## Ba2GdSbO6 [P4/mmm], P4/mmm order with 67% unlike pairs
PBEsol results
cell volume per atom: 15 Å^3/atom

## hexagonal MoP
HSE06 results
cell volume per atom: 14 Å^3/atom
measured: volume = 14.35 Å³/atom (diffraction)

## Cu3AsSeS3 [Amm2]
PBEsol results
cell volume per atom: 19 Å^3/atom

## AlZnMg$_6$ [Cmmm, #65], ordered Cmmm structure
vdW-DF2 results
N(E) within ~0.4 eV of E$_F$: 0.400 states/eV per atom

## AgBaPTe$_4$ [I-4, #82]
HSE06 results
theoretical lowest direct band-gap energy E$_{dir}$: 1.565 eV
optical transition energy (median): 4.666 eV

## Sn$_3$Hf$_2$Se$_{10}$ [P-3m1, #164]
rev-vdW-DF2 results
cell volume per atom: 26 Å^3/atom

## W$_2$Zr$_2$N$_3$ [C2/m, #12], +1.6% strain along [100], no Poisson relaxation
r²SCAN+SOC results
theoretical band gap E$_g$: 0.0 eV

## SnPt4S3Se7 [P3m1]
HSE06+D3 results
theoretical lowest direct band-gap energy E$_{dir}$: 1.165 eV

## β-GaSe [P63/mmc], +2% uniaxial strain along [11-20]
GLLB-SC results
theoretical band gap E$_g$: 1.6 eV
measured: unstrained GaSe (P63/mmc): band gap = 2.0 eV

## Ca2CdSn [Fm-3m]
r²SCAN results
cell volume per atom: 28 Å^3/atom

## GaTlF$_6$ [R-3, #148], using the InGaF$_6$ cell parameters
r²SCAN results
average electron effective mass: 0.56 m_0

## ordered Hf$_{0.25}$Ti$_{0.75}$O$_2$ [Immm, #71]
r²SCAN results
E$_f$: -3.4 eV/atom